crystal & space group & case & observed & theory & remark & result \\
\hline
indium gallium aluminum phosphide (InGaAl2P4) & P-4m2, tetragonal & - & - & DFT-LDA & doubtful: it includes the strain energy of another functional's geometry & enthalpy of formation -0.44 eV per atom \\
Ba3S2Se & P-3m1, trigonal & - & - & GGA-PBEsol & - & enthalpy of formation -2.13 eV per atom \\
La4O4TeS & Cmmm, orthorhombic & - & - & PET-OMAD-S (machine-learned potential) & - & bulk modulus B_0 63 GPa \\
InAl2NAs2 & Cm, monoclinic & - & - & PET-OMat-S (machine-learned potential) & - & lowest zone-centre optic mode frequency (negative when imaginary) 66.81 1/cm \\
Ca2TeH2 & I4/mmm, tetragonal & - & - & PBEsol on HSE06 bands with spin–orbit coupling & - & isotropic average of the electron mobility at room temperature 84.08 cm² V⁻¹ s⁻¹; basal-plane electron mobility at room temperature 85.66 cm² V⁻¹ s⁻¹; c-axis electron mobility at room temperature 80.93 cm² V⁻¹ s⁻¹; Tr(μ_h)/3 at room temperature 17.51 cm² V⁻¹ s⁻¹; μ_h,ab (300 K) 26.07 cm² V⁻¹ s⁻¹; c-axis μ_p at room temperature 0.372 cm² V⁻¹ s⁻¹ \\
InGa2As2Sb & P3m1, trigonal & - & - & SCAN & - & calculated bandgap energy 0.00 eV \\
Cu2AlInW4O16 & C2, monoclinic & - & - & HSEsol & - & direction-averaged hole mass m_h (harmonic mean) 3.628 m_e; Hill-averaged shear modulus G_H 56.82 GPa; isotropic Young's modulus in the Voigt–Reuss–Hill (VRH) scheme 150.2 GPa; Γ-point frequency of the computational cell's topmost phonon branch 941.5 1/cm; ΔE_mix vs. C2/c CuInW2O8 and C2/c CuAlW2O8 12.79 meV/atom; Poisson's ratio ν_H in the Hill approximation 0.322 \\
Pb4SSeTe2 & R3m & - & - & BLYP & - & direction-averaged hole mass m_h (harmonic mean) 0.192 m_e \\
sodium cesium tantalum sulfide (NaCsTa2S4) & P-3m1, trigonal & - & - & WC & - & calculated bandgap energy 0.00 eV \\
scandium vanadate & P2/c, monoclinic & P = 3 GPa & ScVO4 (I41/amd) at ambient pressure: optical gap = 3.49 eV (77 K, lowest band of the luminescence excitation spectrum) & DFT-LDA & - & calculated E_g^dir 2.009 eV \\
intermetallic VPd7 & I4/mmm, tetragonal & under uniaxial strain of +1% in the [110] direction & - & MEAM (force field) & - & strain-induced change in total energy 0.699 meV/atom; tension-positive uniaxial stress 1.493 GPa \\
VB & Pnma & on the lattice of MnB & unstrained VB (Cmcm): band gap = 0 eV (metallic, no gap) & HSE & - & calculated bandgap energy 0.00 eV \\
BeCdSi2As4 & I-4 & - & - & PET-MAD-S 1.6+D3(BJ) (machine-learned potential) & - & Hill-averaged shear modulus G_H 43.72 GPa; isotropic Young's modulus in the Voigt–Reuss–Hill (VRH) scheme 109.5 GPa; c11 113.2 GPa; c12 54.24 GPa; c13 53.81 GPa; c33 112.2 GPa \\
Cu2CdSiSeTe3 & Cm & - & - & DFT-LDA & without LO-TO splitting & highest phonon wavenumber at q = 0 (without LO–TO splitting) 369 1/cm \\
CdHgS2 & R3m & - & - & PBEsol+D3(BJ) & - & volume 24.6 Å3/atom \\
Ba2TaSnO6 & P4/mmm & at 12 GPa & - & rSCAN & - & mean density of states in a window of roughly ±0.2 eV centred on E_F 0.288 states/eV per atom \\
intermetallic Y2MnCo2 & Immm, orthorhombic & - & - & HISS & doubtful: it relaxed to a cell whose proportions differ from the given one's by over 8% & mean density of states in a window of roughly ±0.2 eV centred on E_F 0.473 states/eV per atom; spin polarization near the Fermi level -1.90 %; maximum atom-resolved spin moment 4.396 μB \\
HfGeTe & P4/nmm, tetragonal & - & - & optB88-vdW & - & enthalpy of formation -0.65 eV per atom \\
intermetallic LaScNi2Sn2 & P-3m1, trigonal & - & - & MACE-MPA-0 (machine-learned potential) & - & volume 21.3 Å3/atom \\
CsVN2 & Fd-3m & - & - & N12-SX & - & calculated E_g^dir 1.325 eV \\
Mg4GeTe3S2 & Cm, monoclinic & - & - & GGA-PBEsol & - & volume 23.1 Å3/atom \\
magnesium aluminum tin oxide (MgAl2SnO6) & P-3m1, trigonal & - & - & r2SCAN+rVV10 & - & CBM effective mass 0.45 m_e \\
TaNb5N6 & P-62m & - & - & r2SCAN+D3(BJ) & - & mean density of states in a window of roughly ±0.4 eV centred on E_F 0.187 states/eV per atom \\
ordered Zn0.25Cd0.75S & I-42m, tetragonal & - & - & GW (G0W0@r2SCAN) & - & calculated bandgap energy 2.47 eV \\
LaAlSeS & Pm, monoclinic & - & - & vdW-DF-C09 & doubtful: it includes the strain energy of another functional's geometry & ΔE_mix vs. P21/m LaAlSe2 and P21/m LaAlS2 21.09 meV/atom \\
rhombohedral aluminum carbide & R-3m, rhombohedral & under uniaxial strain of -0.5% in the [1-100] direction & unstrained Al4C3 (R-3m): band gap = 3.0 eV (approximate value) & HSE & - & calculated bandgap energy 2.12 eV \\
cesium magnesium iodide (Cs2MgI4) & I4/mmm, tetragonal & - & - & PET-MAD-S 1.6 (machine-learned potential) & - & Hill-averaged shear modulus G_H 7.99 GPa; isotropic Young's modulus in the Voigt–Reuss–Hill (VRH) scheme 19.81 GPa; c11 26.42 GPa; c12 4.78 GPa; c13 6.90 GPa; c33 24.18 GPa \\
barium tantalum fluoride (BaTa2F6) & P-31m, trigonal & - & - & r²SCAN & - & enthalpy of formation -2.91 eV per atom \\
SnGe2SiTe8 & P-4, tetragonal & - & - & GGA-PBEsol & - & CBM effective mass 0.43 m_e \\
tetradymite-type Bi2Te2Se & - & sheared by +1.8% between the [11-20] and [1-100] axes & - & r2SCAN+D3(BJ) & - & strain-induced change in total energy 0.937 meV/atom; shear component of the stress tensor 0.506 GPa \\
barium calcium oxide (Ba2CaO3) & Immm, orthorhombic & - & - & BEEF-vdW & - & enthalpy of formation -2.73 eV per atom \\
WMoSiGe3 & Amm2, orthorhombic & - & - & MS-B86bl & doubtful: it includes the strain energy of another functional's geometry & enthalpy of formation -0.17 eV per atom \\